{"formula": "monoclinic MnSiB", "sg": "P21/m", "xc": "r²SCAN", "lowest energy change on exchanging the positions of two dissimilar atoms [eV]": 1.67}
{"formula": "orthorhombic La3As2Se", "sg": "Immm", "xc": "r²SCAN", "net spin moment [μ_B/atom]": 0.00}
{"formula": "perovskite YCrO3", "case": "temperature: 300", "xc": "Boltzmann equation in PET-OMat, on a structure that the potential relaxed and DFT didn't", "mean relative phonon linewidth at 300 K (BTE, machine-learning potential) [%]": 1.57, "fractional contribution of the wave-like channel to κph at T = 300 K from the BTE using a machine-learning potential (MLP) [%]": 5.49, "four-phonon scattering rate normalized to the total rate for heat-carrying phonons at 300 K (BTE with MLP force constants) [%]": 8.9, "phonon mean free path at 50% cumulative lattice thermal conductivity at 300 K (BTE, machine-learning potential) [nm]": 41.2}
{"formula": "tetragonal ZnIn2GeN4", "sg": "I-42m", "xc": "r²SCAN", "ΔHf [eV per atom]": -0.17}
{"formula": "monoclinic TiVO4", "sg": "C2/m", "xc": "r²SCAN", "V/N [Å^3/atom]": 10.2}
{"formula": "orthorhombic TaNb2W2", "sg": "Cmcm", "xc": "PBEsol", "V/N [Å^3/atom]": 16.7}
{"formula": "Nb3S5", "sg": "P1", "xc": "r²SCAN+rVV10", "shear modulus of elasticity [GPa]": 66, "tensile modulus [GPa]": 161}
{"formula": "tetragonal AgCuZnGeTe4(211) slab", "sg": "I-4", "xc": "r²SCAN", "surface energy σ [J/m²]": 0.35}
{"formula": "KSbO3", "sg": "Fd-3m", "case": "(100) surface", "xc": "HSE06, as a correction to r²SCAN+rVV10", "ionisation energy calculated with HSE06 [eV]": 8.09, "EA (HSE06, most stable surface) [eV]": 4.88}
{"formula": "elpasolite-type (NH4)2NaGaF6", "xc": "r²SCAN+rVV10", "ΔHf [eV per atom]": -1.67}
{"formula": "monoclinic HfZr2O(31-3) slab", "sg": "C2/c", "xc": "r²SCAN", "workfunction [eV]": 3.34}
{"formula": "hexagonal Ho6NiBi2", "sg": "P-62m", "xc": "r²SCAN", "lowest energy change on exchanging the positions of two dissimilar atoms [eV]": 1.63}
{"formula": "tetragonal CaIn2Bi(111) slab", "sg": "P4/mmm", "xc": "r²SCAN", "remark": "on (111), next to Ca and In", "r2SCAN dissociative adsorption energy of H2O (adjacent fragments) [eV]": -0.46}
{"formula": "rhombohedral Y4Hf4N7F", "sg": "R3m", "case": "nonmagnetic calculation", "xc": "r²SCAN", "ΔHf [eV per atom]": -1.96}
{"formula": "tetragonal TiSn2O4", "sg": "P42/mbc", "xc": "PBEsol", "computed bandgap [eV]": 1.04, "observed": "optical gap 1.5 eV (roughly, the onset of the photovoltage, at an unstated temperature, by surface photovoltage spectroscopy, on a powder)"}
{"formula": "monoclinic SrZrGe2O7", "sg": "C2", "xc": "r²SCAN", "shear modulus of elasticity [GPa]": 52, "tensile modulus [GPa]": 136}
{"formula": "Ra2ZrS4", "sg": "I4/mmm", "xc": "r²SCAN", "V/N [Å^3/atom]": 29.2}
{"formula": "rhombohedral CsTi4S8", "sg": "R-3m", "xc": "r²SCAN", "remark": "the magnetic order is undecided", "net spin moment [μ_B/atom]": 0.04}
{"formula": "triclinic YCoW2O8", "sg": "P-1", "xc": "r²SCAN+U", "bulk elastic modulus [GPa]": 158}
{"formula": "orthorhombic Sc2Zn2Al(111) slab", "sg": "Cmmm", "xc": "r²SCAN", "workfunction [eV]": 3.71}
{"formula": "MgV4O8", "sg": "Imm2", "case": "(001) surface", "xc": "r²SCAN+U", "ΔE_H* (anion site) [eV]": -0.78}
{"formula": "Sc3RhAl3Ge2", "sg": "P-62m", "xc": "r²SCAN+rVV10", "crystallographic density Dx [g/cm3]": 4.97, "energy relative to competing phases [meV per atom]": -43, "cohesive energy Ec [eV per atom]": 5.14, "density of states at the Fermi level [per eV per atom]": 0.30}
{"formula": "hexagonal Nb5N6", "sg": "P63/mcm", "case": "isolated Rh solute atom", "xc": "r²SCAN", "solution energy of Rh [eV]": 1.66, "heat of solution of rhodium at its solubility limit [eV]": 1.79, "V(cell with one Rh solute) − V(pristine cell) [Å3]": 1.1}
{"formula": "CdSiP2 chalcopyrite(110) slab", "case": "atoms: as cut", "xc": "band alignment in G0W0 (on r²SCAN's bands)", "G0W0 ionization potential [eV]": 6.10, "electron affinity χ at the G_0W_0 level [eV]": 4.00}
{"formula": "WFe2 Laves phase", "case": "double counting: fixed, kelvin: 600", "xc": "r²SCAN+DMFT at 600 K with a fixed double counting, paramagnetic", "Eg (DMFT, paramagnetic) [eV]": 0.0}
{"formula": "tetragonal Zr3In2Al", "sg": "P4/mmm", "xc": "r²SCAN+rVV10", "Wulff shape elongation": 1.17, "flatness of the equilibrium crystal shape": 1, "area-weighted mean surface energy from the Wulff construction [J/m²]": 1.68, "formation energy ΔEf for a 5 nm crystallite [eV per atom]": -0.185, "equilibrium morphology sphericity": 0.94}
{"formula": "orthorhombic Ba2IrO5", "sg": "Pnma", "xc": "r²SCAN+rVV10", "ΔHf [eV per atom]": -2.13}
{"formula": "wurtzite BeO", "sg": "P63mc", "case": "Cu_i", "xc": "r²SCAN, against HSE06's band edges", "donor transition level below the conduction band minimum [eV]": 2.47, "defect acceptor level above the valence band edge [eV]": 7.73, "deepest defect level measured from the nearest band edge [eV]": 3.00}
{"formula": "tetragonal Ca3Al2O6", "sg": "I4/mmm", "xc": "an estimate of Ce³⁺'s light (PBEsol ΔSCF and a learned potential's force constants, scaled to measurement)", "estimated photon energy of 5d → 4f emission from trivalent cerium [eV]": 1.51}
{"formula": "orthorhombic SrAg(410) slab", "sg": "Pnma", "xc": "r²SCAN", "surface energy σ [J/m²]": 0.54}
{"formula": "Sr3Bi4Cu2O12", "sg": "P1", "case": "no spin", "xc": "r²SCAN", "computed minimum direct band gap [eV]": 0.38}
{"formula": "hexagonal Sc3GaN2(0001) slab", "sg": "P63/mmc", "xc": "LDA", "surface energy σ [J/m²]": 1.99}